- BiGaCdSe [R3m, no. 160]: r2SCAN V/N 30.4 Å³/atom
- LaInF6 [Fm-3m], -1% biaxial strain in the (001) plane: vdW-DF3-opt1 V/N 20.9 Å³/atom
- Lu2O2Te [P-3m1, no. 164], under biaxial strain of +1% in the (10-10) plane: r2SCAN V/N 18.1 Å³/atom
- titanium(IV) telluride (TiTe2) [Fd-3m, no. 227]: PBEsol V/N 26.2 Å³/atom [experiment: TiTe2 (P-3m1): volume 26.76 Å³/atom (diffraction)]
- ordered CdS0.25Se0.75 [Pm, no. 6], under biaxial strain of -0.8% in the (001) plane: revTPSS V/N 28.1 Å³/atom
- La2SmO4Br [P4/mmm, no. 123]: PBEsol V/N 18.7 Å³/atom
- SrAu2GaSn [Imm2]: HSE03 V/N 23.4 Å³/atom
- Nb3Rh [Pm-3n], +0.75% biaxial strain in the (001) plane: HSE06 V/N 17.0 Å³/atom [experiment: unstrained Nb3Rh (Pm-3n): volume 16.73 Å³/atom (diffraction)]